DFT results

stannite Ag₂CdGeSe₄ by HSE => phonon thermal conductivity in the direction of highest conductivity at 300 K from HSE06 Boltzmann transport calculations 0.95 W/m·K, relative increase in HSE06 κ_ph at T = 300 K with all elements monoisotopic 0.9 %
GaGeTe [R-3m], temperature: 300 by HSE06+D3 => phonon thermal conductivity in the direction of highest conductivity at 300 K from HSE06 Boltzmann transport calculations 19.07 W/m·K, isotopically pure mean κ_L at 300 K (HSE06, BTE) 14.81 W/m·K, fractional four-phonon scattering rate Γ_4/Γ_tot of heat-carrying phonons at 300 K from the HSE06 Boltzmann transport equation (BTE) 9.0 %, phonon mean free path at 50% cumulative lattice thermal conductivity at 300 K (BTE, HSE06) 90.6 nm, a-axis lattice thermal conductivity at 300 K (BTE, HSE06) 19.07 W/m·K, lattice thermal conductivity along the b axis at 300 K from the Boltzmann transport equation with HSE06 19.07 W/m·K
Ca₃MnO₄ [R3̄m], temperature: 300 by HSE (remark: without scattering by spins) => phonon thermal conductivity in the direction of highest conductivity at 300 K from HSE06 Boltzmann transport calculations 6.52 W/m·K, isotopically pure mean κ_L at 300 K (HSE06, BTE) 5.84 W/m·K, a-axis lattice thermal conductivity at 300 K (BTE, HSE06) 6.52 W/m·K, lattice thermal conductivity along the b axis at 300 K from the Boltzmann transport equation with HSE06 6.52 W/m·K, lattice thermal conductivity along the c axis at 300 K (BTE, HSE06) 4.28 W/m·K
InGa2AlO6 [Cm], temperature: 300 by HSE => phonon thermal conductivity in the direction of highest conductivity at 300 K from HSE06 Boltzmann transport calculations 15.88 W/m·K, isotopically pure mean κ_L at 300 K (HSE06, BTE) 11.79 W/m·K, fractional four-phonon scattering rate Γ_4/Γ_tot of heat-carrying phonons at 300 K from the HSE06 Boltzmann transport equation (BTE) 5.0 %, phonon mean free path at 50% cumulative lattice thermal conductivity at 300 K (BTE, HSE06) 49.8 nm, a-axis lattice thermal conductivity at 300 K (BTE, HSE06) 8.41 W/m·K, lattice thermal conductivity along the b axis at 300 K from the Boltzmann transport equation with HSE06 15.88 W/m·K
Ca₂ZrO₄ [Pbam], temperature: 300 by HSE => phonon thermal conductivity in the direction of highest conductivity at 300 K from HSE06 Boltzmann transport calculations 12.88 W/m·K, isotopically pure mean κ_L at 300 K (HSE06, BTE) 8.49 W/m·K, fractional four-phonon scattering rate Γ_4/Γ_tot of heat-carrying phonons at 300 K from the HSE06 Boltzmann transport equation (BTE) 6.2 %, phonon mean free path at 50% cumulative lattice thermal conductivity at 300 K (BTE, HSE06) 22.5 nm, a-axis lattice thermal conductivity at 300 K (BTE, HSE06) 6.28 W/m·K, lattice thermal conductivity along the b axis at 300 K from the Boltzmann transport equation with HSE06 6.04 W/m·K
MgZn₃S₄ [P4̄3m] by HSE => phonon thermal conductivity in the direction of highest conductivity at 300 K from HSE06 Boltzmann transport calculations 18.59 W/m·K
Al₂GeSe [I4̄2d] by HSE => phonon thermal conductivity in the direction of highest conductivity at 300 K from HSE06 Boltzmann transport calculations 22.62 W/m·K
inverse spinel NiFe₂O₄ [P4₁22], temperature: 300 by HSE (remark: without scattering by spins) => phonon thermal conductivity in the direction of highest conductivity at 300 K from HSE06 Boltzmann transport calculations 26.28 W/m·K, isotopically pure mean κ_L at 300 K (HSE06, BTE) 25.31 W/m·K, a-axis lattice thermal conductivity at 300 K (BTE, HSE06) 24.53 W/m·K, lattice thermal conductivity along the b axis at 300 K from the Boltzmann transport equation with HSE06 24.53 W/m·K, lattice thermal conductivity along the c axis at 300 K (BTE, HSE06) 26.28 W/m·K [experiment: NiFe2O4 (Fd-3m): thermal conductivity = 12.3 W/(m K) (polycrystal, 93.3% dense, 300 K, laser flash diffusivity); NiFe2O4 (inverse spinel, Fd-3m): thermal conductivity = 3.8 W/(m K) (298 K, approximate value)]
Ruddlesden-Popper Ba2ZrO4 [I4/mmm], temperature: 300 by HSE => phonon thermal conductivity in the direction of highest conductivity at 300 K from HSE06 Boltzmann transport calculations 3.53 W/m·K, isotopically pure mean κ_L at 300 K (HSE06, BTE) 3.23 W/m·K, fractional four-phonon scattering rate Γ_4/Γ_tot of heat-carrying phonons at 300 K from the HSE06 Boltzmann transport equation (BTE) 21.3 %, phonon mean free path at 50% cumulative lattice thermal conductivity at 300 K (BTE, HSE06) 6.5 nm, a-axis lattice thermal conductivity at 300 K (BTE, HSE06) 3.53 W/m·K, lattice thermal conductivity along the b axis at 300 K from the Boltzmann transport equation with HSE06 3.53 W/m·K
CaCu2O4 [I41/a], temperature: 300 by HSE => phonon thermal conductivity in the direction of highest conductivity at 300 K from HSE06 Boltzmann transport calculations 18.65 W/m·K, isotopically pure mean κ_L at 300 K (HSE06, BTE) 14.92 W/m·K, fractional four-phonon scattering rate Γ_4/Γ_tot of heat-carrying phonons at 300 K from the HSE06 Boltzmann transport equation (BTE) 4.0 %, phonon mean free path at 50% cumulative lattice thermal conductivity at 300 K (BTE, HSE06) 54.1 nm, a-axis lattice thermal conductivity at 300 K (BTE, HSE06) 12.80 W/m·K, lattice thermal conductivity along the b axis at 300 K from the Boltzmann transport equation with HSE06 12.80 W/m·K
half-Heusler ErNiBi [F-43m], temperature: 300 by HSE => phonon thermal conductivity in the direction of highest conductivity at 300 K from HSE06 Boltzmann transport calculations 11.74 W/m·K, isotopically pure mean κ_L at 300 K (HSE06, BTE) 11.87 W/m·K, fractional four-phonon scattering rate Γ_4/Γ_tot of heat-carrying phonons at 300 K from the HSE06 Boltzmann transport equation (BTE) 7.0 %, phonon mean free path at 50% cumulative lattice thermal conductivity at 300 K (BTE, HSE06) 36.0 nm, a-axis lattice thermal conductivity at 300 K (BTE, HSE06) 11.74 W/m·K, lattice thermal conductivity along the b axis at 300 K from the Boltzmann transport equation with HSE06 11.74 W/m·K
Ca₂ZnN₂ [I4/mmm], temperature: 300 by HSE => phonon thermal conductivity in the direction of highest conductivity at 300 K from HSE06 Boltzmann transport calculations 13.84 W/m·K, isotopically pure mean κ_L at 300 K (HSE06, BTE) 12.30 W/m·K, fractional four-phonon scattering rate Γ_4/Γ_tot of heat-carrying phonons at 300 K from the HSE06 Boltzmann transport equation (BTE) 6.4 %, phonon mean free path at 50% cumulative lattice thermal conductivity at 300 K (BTE, HSE06) 27.9 nm, a-axis lattice thermal conductivity at 300 K (BTE, HSE06) 10.32 W/m·K, lattice thermal conductivity along the b axis at 300 K from the Boltzmann transport equation with HSE06 10.32 W/m·K
AlN by HSE => phonon thermal conductivity in the direction of highest conductivity at 300 K from HSE06 Boltzmann transport calculations 351.14 W/m·K
Li₈TaNb₇O₂₄ [R3] by HSE => phonon thermal conductivity in the direction of highest conductivity at 300 K from HSE06 Boltzmann transport calculations 3.83 W/m·K
As₂Se₃ [P2₁/c], temperature: 300 by HSE06+D3 => phonon thermal conductivity in the direction of highest conductivity at 300 K from HSE06 Boltzmann transport calculations 3.53 W/m·K, isotopically pure mean κ_L at 300 K (HSE06, BTE) 2.25 W/m·K, fractional four-phonon scattering rate Γ_4/Γ_tot of heat-carrying phonons at 300 K from the HSE06 Boltzmann transport equation (BTE) 7.2 %, phonon mean free path at 50% cumulative lattice thermal conductivity at 300 K (BTE, HSE06) 18.8 nm, a-axis lattice thermal conductivity at 300 K (BTE, HSE06) 2.17 W/m·K, lattice thermal conductivity along the b axis at 300 K from the Boltzmann transport equation with HSE06 0.95 W/m·K [experiment: As2Se3 (phase not stated): thermal conductivity = 1.4 W/(m K) (polycrystal, 300 K, approximate value)]
AgCrO4 [P-1], temperature: 300 by HSE (remark: without scattering by spins) => phonon thermal conductivity in the direction of highest conductivity at 300 K from HSE06 Boltzmann transport calculations 1.83 W/m·K, isotopically pure mean κ_L at 300 K (HSE06, BTE) 1.23 W/m·K, a-axis lattice thermal conductivity at 300 K (BTE, HSE06) 0.85 W/m·K, lattice thermal conductivity along the b axis at 300 K from the Boltzmann transport equation with HSE06 0.95 W/m·K, lattice thermal conductivity along the c axis at 300 K (BTE, HSE06) 1.05 W/m·K
tetragonal AgInSe₂, temperature: 300 by HSE => phonon thermal conductivity in the direction of highest conductivity at 300 K from HSE06 Boltzmann transport calculations 1.55 W/m·K, isotopically pure mean κ_L at 300 K (HSE06, BTE) 1.52 W/m·K, fractional four-phonon scattering rate Γ_4/Γ_tot of heat-carrying phonons at 300 K from the HSE06 Boltzmann transport equation (BTE) 32.8 %, phonon mean free path at 50% cumulative lattice thermal conductivity at 300 K (BTE, HSE06) 82.0 nm, a-axis lattice thermal conductivity at 300 K (BTE, HSE06) 1.49 W/m·K, lattice thermal conductivity along the b axis at 300 K from the Boltzmann transport equation with HSE06 1.49 W/m·K [experiment: thermal conductivity = 3 W/(m K) (chalcopyrite, 300 K)]
Y₂CTe [R3̄m], temperature: 300 by HSE (remark: without scattering by electrons; metallic, and in good metals electrons carry most of the heat; the lattice part leaves out scattering by electrons, so may be too high) => phonon thermal conductivity in the direction of highest conductivity at 300 K from HSE06 Boltzmann transport calculations 7.21 W/m·K, isotopically pure mean κ_L at 300 K (HSE06, BTE) 6.05 W/m·K, a-axis lattice thermal conductivity at 300 K (BTE, HSE06) 5.33 W/m·K, lattice thermal conductivity along the b axis at 300 K from the Boltzmann transport equation with HSE06 5.33 W/m·K, lattice thermal conductivity along the c axis at 300 K (BTE, HSE06) 7.21 W/m·K
BiMg₂InN₄ [Pmn2₁] by HSE => phonon thermal conductivity in the direction of highest conductivity at 300 K from HSE06 Boltzmann transport calculations 58.68 W/m·K
CuAu-I ordered InGaAs₂ by HSE => phonon thermal conductivity in the direction of highest conductivity at 300 K from HSE06 Boltzmann transport calculations 23.39 W/m·K
MgInGaTe₄ [I4̄], temperature: 300 by HSE => phonon thermal conductivity in the direction of highest conductivity at 300 K from HSE06 Boltzmann transport calculations 5.60 W/m·K, isotopically pure mean κ_L at 300 K (HSE06, BTE) 4.88 W/m·K, fractional four-phonon scattering rate Γ_4/Γ_tot of heat-carrying phonons at 300 K from the HSE06 Boltzmann transport equation (BTE) 10.0 %, phonon mean free path at 50% cumulative lattice thermal conductivity at 300 K (BTE, HSE06) 78.8 nm, a-axis lattice thermal conductivity at 300 K (BTE, HSE06) 5.60 W/m·K, lattice thermal conductivity along the b axis at 300 K from the Boltzmann transport equation with HSE06 5.60 W/m·K
In₂AlN₃ [Cmc2₁] by HSE => phonon thermal conductivity in the direction of highest conductivity at 300 K from HSE06 Boltzmann transport calculations 56.32 W/m·K, relative increase in HSE06 κ_ph at T = 300 K with all elements monoisotopic 0.57 %
AgIn₂SbTe₂ [I4̄m2] by HSE => phonon thermal conductivity in the direction of highest conductivity at 300 K from HSE06 Boltzmann transport calculations 3.53 W/m·K, relative increase in HSE06 κ_ph at T = 300 K with all elements monoisotopic 0.39 %
pyrite-type MgSe₂ [Pa3̄] by HSE => phonon thermal conductivity in the direction of highest conductivity at 300 K from HSE06 Boltzmann transport calculations 6.40 W/m·K